Computed values

PBEsol run on ordered Mg0.25Zn0.75O (space group Cm), under an applied pressure of 7.5 GPa finished: mean atomic volume = 11.3 Å^3/atom
TPSS run on tetragonal PbTiO3 (space group P4mm), -3.6% biaxial strain in the (001) plane finished: mean atomic volume = 13.0 Å^3/atom; vs expt.: unstrained PbTiO3 (P4mm): volume 12.68 Å³/atom (298 K, diffraction)
PET-OMAD-S (machine-learned potential) run on 3C-silicon carbide, +2% (111) biaxial strain finished: mean atomic volume = 10.7 Å^3/atom; vs expt.: unstrained SiC (F-43m): volume 10.35 Å³/atom (diffraction)
PBE run on PtZrSi (space group Pnma) finished: mean atomic volume = 16.5 Å^3/atom; vs expt.: volume 16.17 Å³/atom (295 K, diffraction)
MACE-MPA-0 (machine-learned potential) run on Fe2Ni (space group I4/mmm) finished: mean atomic volume = 11.6 Å^3/atom
PBEsol run on Ge6SiO8 (space group P63mc) finished: mean atomic volume = 15.9 Å^3/atom
PBE run on MnErAs3 (space group Pbcm) finished: mean atomic volume = 18.6 Å^3/atom
PBEsol run on AlScGaInO6 (space group R3), uniaxially strained by -0.5% along [0001] finished: mean atomic volume = 10.6 Å^3/atom
PBE+D3(BJ) run on ordered RuCl2.5Br0.5 (space group Amm2), -3% (001) biaxial strain finished: mean atomic volume = 22.1 Å^3/atom
PBE+D3(BJ) run on AlB3N3P (space group P3m1) finished: mean atomic volume = 8.3 Å^3/atom
PBEsol run on TiGeSi2O8 (space group P3m1), at 10 GPa finished: mean atomic volume = 18.3 Å^3/atom
vdW-DF run on ordered Hf0.5Zr0.5O2 (space group Pc) finished: mean atomic volume = 11.8 Å^3/atom
LDA run on B4N2PAs (space group Imm2) finished: mean atomic volume = 12.1 Å^3/atom
PET-MAD-S 1.6 (machine-learned potential) run on Re3WS4Te4 (space group R3m) finished: mean atomic volume = 21.5 Å^3/atom
PET-OMAD-S (machine-learned potential) run on 3R-RhCuO2, uniaxially strained by +0.8% along [1-100] finished: mean atomic volume = 11.5 Å^3/atom; vs expt.: unstrained RhCuO2 (R-3m): volume 11.71 Å³/atom (diffraction)
rigid-ion Morse (force field) run on ordered Mg0.75Zn0.25O (space group C2/m), +0.5% (001) biaxial strain finished: mean atomic volume = 9.5 Å^3/atom
TPSS run on PbAs (space group P-6m2) finished: mean atomic volume = 25.3 Å^3/atom
PET-MAD-S 1.6 (machine-learned potential) run on AlMg14Sb (space group P-6m2) finished: mean atomic volume = 22.2 Å^3/atom
PET-MAD-S 1.6+D3(BJ) (machine-learned potential) run on rocksalt barium sulfide finished: mean atomic volume = 32.6 Å^3/atom; vs expt.: volume 32.58 Å³/atom (diffraction)
LDA run on ordered SnCd0.5Zn0.5O2 (space group P4/mmm) finished: mean atomic volume = 13.4 Å^3/atom
PBE+D3(BJ) run on Ga3B3N5As (space group P3m1), -1.6% (0001) biaxial strain finished: mean atomic volume = 9.6 Å^3/atom
LDA run on HfWCN (space group P3m1) finished: mean atomic volume = 10.8 Å^3/atom
PBE run on Y2Sc2InN5 (space group I4/mmm), -0.5% biaxial strain in the (001) plane finished: mean atomic volume = 13.1 Å^3/atom
r2SCAN run on NaTaN2 (space group R-3m), +4.5% biaxial strain in the (0001) plane finished: mean atomic volume = 12.8 Å^3/atom
PET-OMAD-S (machine-learned potential) run on ordered Hf0.5Zr0.25Ti0.25O2 (space group R3m), under an applied pressure of 8 GPa finished: mean atomic volume = 10.0 Å^3/atom
PBE+U run on Cr2In2K2O7 (space group P-3m1) finished: mean atomic volume = 24.8 Å^3/atom
PBE run on AlGa6Sb7 (space group R3) finished: mean atomic volume = 30.0 Å^3/atom
PBEsol run on TaNb7N8 (space group Pmm2), +4.5% uniaxial strain along [010] finished: mean atomic volume = 10.7 Å^3/atom
PET-OMAD-S (machine-learned potential) run on 2H-silicon, -0.5% (10-10) biaxial strain finished: mean atomic volume = 19.9 Å^3/atom; vs expt.: unstrained Si (Fd-3m): volume 20.02 Å³/atom (diffraction)
MACE-MPA-0 (machine-learned potential) run on Ge3S2Se (space group P-3m1) finished: mean atomic volume = 21.1 Å^3/atom
PBEsol run on PbSnO3 (space group I4/m), -3% biaxial strain in the (001) plane finished: mean atomic volume = 16.3 Å^3/atom; vs expt.: unstrained PbSnO3 (Fd-3m): volume 15.39 Å³/atom (diffraction)
PBE run on ordered Si0.5Ge2.5P4 (space group Pm) finished: mean atomic volume = 23.3 Å^3/atom